Calculated properties

Formula; Space group; Case; observed; Theory; Remark; E_f [eV per atom]
NbV2TiO8; Cmm2; -; -; r2SCAN+rVV10; doubtful: it includes the strain energy of another functional's geometry; -2.91
Sr2TiZrO6; P4/mmm; -; -; DFT (PBEsol); -; -3.29
ThSi; P63/mmc; initially wurtzite; ThSi (Pnma): formation enthalpy -126 kJ/mol (298 K); DFT (PBEsol); -; -0.10
Zn4Hg4S5Se3; Cm; -; -; DFT (PBEsol); -; -0.44
HfZrN2; P4/mmm; -; -; DFT (PBEsol); doubtful: it includes the strain energy of another functional's geometry; -1.95
Sc3In2N5; Immm; -; -; DFT (PBEsol); -; -1.16
KYZr2O6; P4/mmm; -; -; SCAN; doubtful: it includes the strain energy of another functional's geometry; -3.46
AuPd; R-3m; -; -; DFT (r2SCAN); -; -0.07
Co2Ta4B; Fd-3m; -; -; DFT (PBE); -; -0.28
HfWSe2Te2; P-6m2; -; -; SCAN; doubtful: it includes the strain energy of another functional's geometry; -0.46
cubic SnBaO3; Pm-3m; initial space group Amm2; -; DFT (PBE); doubtful: it includes the strain energy of another functional's geometry; -2.11
K2Na2OBr2; I4/mmm; -; -; DFT (PBEsol); -; -1.46
ZrHfSe2Te2; -; atomically thin sheet; -; SevenNet-l3i5 (machine-learned potential); -; -1.09
Au2Nb3S6Te; P-62m; -; -; r2SCAN+rVV10; -; -0.94
Co6HfSiGe5; P6mm; -; -; PET-OMat-S (machine-learned potential); -; -0.33
As8Te9; R-3m; -; -; PBE+D3(BJ); -; 0.00
Sn3NiBa5O12; P31m; -; -; PBE+U; -; -2.47
AlGaN2; R3m; -; -; DFT (PBEsol); -; -1.04
AuCuPt2; Fm-3m; -; -; DFT (PBEsol); -; 0.08
BiSbTe3; Immm; -; -; DFT (PBEsol); -; -0.05
YGe2SbTe5; P3m1; -; -; DFT (PBE); doubtful: it includes the strain energy of another functional's geometry; -0.45
Al2GaNi; P42/mnm; -; -; DFT (PBE); -; -0.29
ZrHfCN; R3m; -; -; DFT (PBEsol); -; -1.53
Co2IrTa; P4/mmm; -; -; DFT (PBEsol); -; -0.42
Al4Ni3; C2/m; -; -; revPBE; doubtful: it includes the strain energy of another functional's geometry; -0.38
In2BAlN4; Cm; -; -; DFT (PBE); -; -0.11
GaIn3Se4; P3m1; -; -; PET-OMAD-S+D3(BJ) (machine-learned potential); -; -0.43
NbRe3; Cmmm; -; -; r2SCAN+SOC; doubtful: it includes the strain energy of another functional's geometry; 0.09
C14 Os2Y; P63/mmc; -; formation enthalpy -74.4 kJ/mol (powder, direct synthesis calorimetry at 1473 K); LAK; doubtful: it includes the strain energy of another functional's geometry; -0.40
AlSc2N3; C2/m; C2/m-ordered, unlike-pair fraction 44%; -; DFT (PBEsol); -; -1.78
Al4PtCoCu2; Cmmm; -; -; MACE-MPA-0 (machine-learned potential); doubtful: it relaxed to a cell whose proportions differ from the given one's by over 8%; -0.50
Ni16V6As7; Fm-3m; -; -; DFT (PBE); -; -0.23